DFT results

fcc platinum by DFT (PBEsol) → volume per atom 15.0 Å3/atom [experiment: volume = 15.08 Å³/atom (diffraction)]
AuAlBr4 (Cmmm) by PBE+D3(BJ) → volume per atom 27.4 Å3/atom
GeSi3C3Sn (P3m1, trigonal), at 12 GPa by r2SCAN meta-GGA → average DOS within approximately ±0.2 eV of the Fermi level 0.144 states/eV per atom
InGaNAs (R3m) by DFT (PBE) → volume per atom 19.7 Å3/atom
zirconium silicon sulfide (ZrSiS) (P4/nmm, tetragonal) by PBE+D3(BJ) → volume per atom 16.6 Å3/atom [experiment: volume = 16.86 Å³/atom (diffraction)]
NbTiN2 (P4/mmm, tetragonal) by r2SCAN meta-GGA (remark: doubtful: it includes the strain energy of another functional's geometry) → formation energy from the elements -1.56 eV atom⁻¹
NbPBr (P-6m2, hexagonal), -0.5% biaxial strain in the (0001) plane by PBE+D3(BJ) → cell parameter a 3.344 Å, lattice parameter c 24.23 Å, density ρ 5.771 g/cm3, average nearest-neighbor distance 2.549 Å, minimum first-shell distance around Nb 2.440 Å, maximum first-shell Nb–neighbour separation r_max 2.684 Å
RuCoPtSi6 (P3m1) by r2SCAN meta-GGA (remark: doubtful: it includes the strain energy of another functional's geometry) → formation energy from the elements -0.37 eV atom⁻¹
Al2Ga4N3As3 (P3m1, trigonal), -1% biaxial strain in the (0001) plane by DFT (PBEsol) → average DOS within approximately ±0.4 eV of the Fermi level 0.105 states/eV per atom, ΔE vs. the undeformed cell 1.910 meV atom⁻¹, half-trace of the in-plane stress tensor (compression negative) -1.735 GPa
Bi2Sb2Se3Te3 (R3m, rhombohedral), -1% uniaxial strain along [1-100] by SevenNet-l3i5+D3(BJ) (machine-learned potential) → volume per atom 29.6 Å3/atom
BiYBa2O6 (Fm-3m, cubic), on the lattice of Ba2YNbO6 by PET-OMAD-S (machine-learned potential) → aggregate compressional wave velocity VP 5.876 km/s, polycrystalline transverse sound velocity 3.250 km/s, Debye characteristic temperature from elastic data 438.1 K
Sc2ZnS4, two-dimensional crystal, on the lattice of ZnIn2S4 by PBE+D3(BJ) → average nearest-neighbor distance 2.399 Å, height difference Δz between the highest and lowest atoms 9.149 Å, mean first-shell distance at the Sc site 2.542 Å